First-principles data

## GaAl2Sb3 [P3m1], (11-20) surface, 8.7 Å film
DFT-PBE results
ionization potential: 4.74 eV

## O₄TiZr (100) surface [I4̄m2, tetragonal], slab thickness = 5.8 Å
LDA+U results
electron affinity: 3.96 eV

## Mo₆Ti [C2/m, monoclinic]
DFT-PBEsol results
volume: 15.3 Å³ per atom

## Pb₂SSe (112̄0) surface [R3̄m, rhombohedral], slab thickness = 8.5 Å
DFT-PBEsol results
ionization potential: 4.66 eV

## rock-salt AlAs [Fm3̄m, cubic]
DFT-PBEsol results
volume: 18.1 Å³ per atom
experiment: AlAs (F-43m): volume = 22.67 Å³/atom (diffraction)

## GeMgN₂ (112̄0) surface [R3m, rhombohedral], slab thickness = 8.0 Å
DFT-PBE results
electron affinity: 4.26 eV

## NiSi₃Y (100) surface [Cmmm, orthorhombic], slab thickness = 3.9 Å
PET-OMat-S (machine-learned potential) results
surface energy: 1.44 J/m²

## NaO₃Ta [R3̄, rhombohedral]
r²SCAN+D3(BJ) results
shear modulus (Hill average): 46.89 GPa
Young's modulus (Hill average): 120.7 GPa
elastic constant C11: 236.7 GPa
elastic constant C12: 115.6 GPa
elastic constant C13: 35.57 GPa
elastic constant C33: 106.3 GPa

## BN [P6̄m2, hexagonal], neutral native nitrogen interstitial, 48-atom cell, B-rich growth conditions
DFT-PBE results
remark: doubtful: it includes the strain energy of another functional's geometry
defect formation energy: 7.68 eV

## PtSiSr [P2₁3, cubic]
DFT-PBEsol results
volume: 22.7 Å³ per atom

## Sr5Ta2Nb2O15 [P-3m1]
DFT-PBEsol results
energy of formation: -3.06 eV per atom

## HgLiMgPd [F4̄3m, cubic]
rev-vdW-DF2 results
density of states within about 0.4 eV of the Fermi level: 0.331 states/eV per atom